Computed values

According to HSE06, orthorhombic sodium bismuth titanate (space group Pmc2_1) has a theoretical least direct gap of 3.85 eV. In the lab, NaBiTi2O6 (alloy, R3c) shows a band gap of 3.26 eV (diffuse reflectance).